DFT results

- CaZnO₂ (R3̄m): rigid-ion Morse (force field) volume 11 Å³ per atom
- manganese disulfide (Fd3̄m), FM state: PBE density of states within about 0.4 eV of the Fermi level 0.369 states/eV per atom, spin polarisation near the Fermi level -9.36 %, largest spin moment on one atom 2.698 μB [experimental value: MnS2 (pyrite, Pa-3): ordered moment 5 μB (for Mn)]
- matlockite-type bismuth chloride oxide, -1% [001] uniaxial strain: MACE-MPA-0+D3(BJ) (machine-learned potential) volume 18 Å³ per atom [experimental value: unstrained BiOCl (P4/nmm): volume 18.49 Å³/atom (293 K, diffraction)]
- HfZrMo₄ (F4̄3m): PBE density of states within about 0.2 eV of the Fermi level 0.544 states/eV per atom